Computed values

TaFeGe (P-62m) / DFT-PBEsol / density 12.49 g/cm³ / mean distance to the nearest neighbour 2.465 Å / lattice constant a 6.178 Å / lattice constant c 3.732 Å / mean distance from the Ta site to its 11 nearest neighbours 2.770 Å
Cd5SeTe4 (I4/mmm) / DFT-r2SCAN / density 7.004 g/cm³ / mean distance to the nearest neighbour 2.932 Å / lattice constant a 4.247 Å / lattice constant c 30.27 Å / mean distance from the Cd site to its 6 nearest neighbours 3.012 Å
Pb2SrCl6 (I4/mmm) / DFT-PBE / density 3.817 g/cm³ / mean distance to the nearest neighbour 2.791 Å / lattice constant a 5.738 Å / lattice constant c 18.89 Å / mean distance from the Sr site to its 6 nearest neighbours 2.896 Å
NaCl-type thallous bromide, uniaxial strain ε = +1.2% along [001] / DFT-PBEsol / density 6.632 g/cm³ / mean distance to the nearest neighbour 3.275 Å / shortest distance from Tl to its first shell of neighbours 3.275 Å / longest distance from Tl to its first shell of neighbours 3.319 Å / mean transverse strain -0.151 % [expt.: unstrained TlBr (cubic, Pm-3m): density = 7.55 g/cm³]
CN2Ta2V (Amm2, #38) / DFT-PBE / density 11.20 g/cm³ / mean distance to the nearest neighbour 2.014 Å / lattice constant a 2.903 Å / lattice constant b 9.041 Å / lattice constant c 5.118 Å / mean distance from the V site to its 3 nearest neighbours 1.935 Å
gadolinium monoantimonide (I4/mmm, #139) / DFT-PBEsol / density 7.884 g/cm³ / mean distance to the nearest neighbour 3.085 Å / lattice constant a 4.363 Å / lattice constant c 6.173 Å / mean distance from the Gd site to its 6 nearest neighbours 3.086 Å
GeNbO4 (Cmmm, #65) / DFT-PBE / density 5.836 g/cm³ / mean distance to the nearest neighbour 1.944 Å / lattice constant a 6.611 Å / lattice constant b 6.725 Å / lattice constant c 2.938 Å / mean distance from the Ge site to its 6 nearest neighbours 1.934 Å
germanium(II) fluoride (Pnma, #62) / DFT-PBE / density 3.619 g/cm³ / mean distance to the nearest neighbour 1.962 Å / lattice constant a 6.793 Å / lattice constant b 3.488 Å / lattice constant c 8.570 Å / mean distance from the Ge site to its 7 nearest neighbours 2.529 Å [expt.: GeF2 (orthorhombic, P212121): density = 3.64 g/cm³ (298 K)]
CuNbO3 (Cmcm, #63) / DFT-PBEsol / density 6.269 g/cm³ / mean distance to the nearest neighbour 2.016 Å / lattice constant a 7.437 Å / lattice constant b 7.616 Å / lattice constant c 7.648 Å / mean distance from the Cu site to its first shell of neighbours 2.453 Å
O5Te2Zn (Pbcn, #60) / DFT-PBEsol / density 5.750 g/cm³ / mean distance to the nearest neighbour 1.923 Å / lattice constant a 7.263 Å / lattice constant b 10.72 Å / lattice constant c 5.946 Å / mean distance from the Te site to its 3 nearest neighbours 1.935 Å
FI2NiV (C2/m, #12) / DFT-PBEsol / density 6.016 g/cm³ / mean distance to the nearest neighbour 2.337 Å / lattice constant a 7.908 Å / lattice constant b 7.374 Å / lattice constant c 7.350 Å / β of the conventional cell 99.85 °
O3S3W2 (Cmm2, #35) / PBE+D3(BJ) / density 4.735 g/cm³ / mean distance to the nearest neighbour 1.986 Å / lattice constant a 7.183 Å / lattice constant b 9.080 Å / lattice constant c 5.505 Å / mean distance from the W site to its first shell of neighbours 2.009 Å
BaSrTa2O6 (P4/mmm) / DFT-PBEsol / density 8.519 g/cm³ / mean distance to the nearest neighbour 2.184 Å / lattice constant a 4.058 Å / lattice constant c 8.081 Å / mean distance from the Ta site to its 6 nearest neighbours 2.026 Å
rock salt barium monoselenide (Fm-3m, #225) / DFT-r2SCAN / density 4.854 g/cm³ / mean distance to the nearest neighbour 3.332 Å / lattice constant a 6.664 Å / mean distance from the Se site to its 6 nearest neighbours 3.332 Å [expt.: density = 5.02 g/cm³ (cubic, 298 K), a = 6.6 Å]
wurtzite aluminium antimonide / DFT-PBEsol / density 4.212 g/cm³ / mean distance to the nearest neighbour 2.668 Å / lattice constant a 4.349 Å / lattice constant c 7.162 Å / shortest distance from Al to another atom 2.668 Å [expt.: AlSb (cubic, F-43m): density = 4.26 g/cm³ (298 K)]
ordered AlAs0.5P0.5 (P-6m2, #187) / PBE+D3(BJ) / density 2.734 g/cm³ / mean distance to the nearest neighbour 2.310 Å / lattice constant a 4.001 Å / lattice constant c 7.003 Å / mean distance from the As site to its 3 nearest neighbours 2.310 Å
In2O6SiZn (P-6m2, #187) / PBE+D3(BJ) / density 5.923 g/cm³ / mean distance to the nearest neighbour 1.907 Å / lattice constant a 3.350 Å / lattice constant c 12.09 Å / mean distance from the Zn site to its 3 nearest neighbours 1.934 Å
Li2NaPb (Fm-3m) / DFT-PBEsol / density 4.820 g/cm³ / mean distance to the nearest neighbour 3.011 Å / lattice constant a 6.954 Å / mean distance from the Na site to its 8 nearest neighbours 3.011 Å
Ba2ZrSnO6 (Fm-3m) / DFT-PBE / density 6.466 g/cm³ / mean distance to the nearest neighbour 2.277 Å / lattice constant a 8.417 Å / mean distance from the Zr site to its 6 nearest neighbours 2.108 Å
PtS2Se2V (P3m1, #156) / PBE+D3(BJ) / density 6.689 g/cm³ / mean distance to the nearest neighbour 2.425 Å / lattice constant a 3.493 Å / lattice constant c 22.00 Å / mean distance from the V site to its 6 nearest neighbours 2.460 Å
CsCl-type AuMg / DFT-PBE / density 10.17 g/cm³ / mean distance to the nearest neighbour 2.863 Å / lattice constant a 3.306 Å / mean distance from the Mg site to its 8 nearest neighbours 2.863 Å [expt.: a = 3.266 Å (CsCl type (B2))]
ZrTi2SSe5 (P3m1) / PBE+D3(BJ) / density 5.326 g/cm³ / mean distance to the nearest neighbour 2.561 Å / lattice constant a 3.554 Å / lattice constant c 17.50 Å / mean distance from the Ti site to its 6 nearest neighbours 2.556 Å
Ga2N3Y (P3m1, #156) / DFT-PBE / density 5.391 g/cm³ / mean distance to the nearest neighbour 2.027 Å / lattice constant a 3.395 Å / lattice constant c 16.68 Å / mean distance from the Y site to its 4 nearest neighbours 2.201 Å
hcp elemental tin (P6_3/mmc, #194), starting from hexagonal close packing / DFT-r2SCAN / density 7.294 g/cm³ / mean distance to the nearest neighbour 3.320 Å / lattice constant a 3.419 Å / lattice constant c 5.339 Å / shortest distance from Sn to another atom 3.320 Å [expt.: Sn (A5, I41/amd): density = 7.3 g/cm³ (298 K)]
Al3Ga3O12W (R3, #146) / DFT-PBE / density 5.932 g/cm³ / mean distance to the nearest neighbour 1.904 Å / lattice constant a 8.839 Å / lattice constant c 8.267 Å / mean distance from the Al site to its 7 nearest neighbours 2.093 Å
cubic double perovskite strontium nickel molybdate, +2% (001) biaxial strain / DFT-PBEsol / density 5.788 g/cm³ / mean distance to the nearest neighbour 2.090 Å / shortest distance from Sr to its first shell of neighbours 2.770 Å / longest distance from Sr to its first shell of neighbours 2.818 Å / strain normal to the (001) plane -1.529 %
half-Heusler TaFeSb (F-43m) / DFT-PBE / density 11.28 g/cm³ / mean distance to the nearest neighbour 2.578 Å / lattice constant a 5.955 Å / mean distance from the Ta site to its 4 nearest neighbours 2.578 Å [expt.: a = 5.938 Å (cubic half-Heusler, ceramic, powder XRD)]
GaInPSb (R3m, #160) / DFT-PBEsol / density 5.208 g/cm³ / mean distance to the nearest neighbour 2.476 Å / lattice constant a 4.238 Å / lattice constant c 20.74 Å / mean distance from the P site to its 4 nearest neighbours 2.523 Å
FeN3Sr3 (P6_3/m, #176) / DFT-PBEsol / density 4.648 g/cm³ / mean distance to the nearest neighbour 2.115 Å / lattice constant a 7.525 Å / lattice constant c 5.256 Å / mean distance from the Sr site to its 6 nearest neighbours 2.745 Å
NbO6Sr2Zr (P4/mmm, #123), initialized in the P4mm phase / DFT-PBE / density 5.408 g/cm³ / mean distance to the nearest neighbour 2.213 Å / lattice constant a 4.120 Å / lattice constant c 8.239 Å / shortest distance from Nb to another atom 2.014 Å
ordered GaSe0.5S0.5 (P3m1, #156), P3m1 atomic arrangement with 33% mixed pairs / PBE+D3(BJ) / density 4.505 g/cm³ / mean distance to the nearest neighbour 2.418 Å
Au2CNa4Te (Amm2, #38) / DFT-PBEsol / density 5.510 g/cm³ / mean distance to the nearest neighbour 2.479 Å / lattice constant a 6.975 Å / lattice constant b 9.014 Å / lattice constant c 5.997 Å / mean distance from the Te site to its 6 nearest neighbours 2.931 Å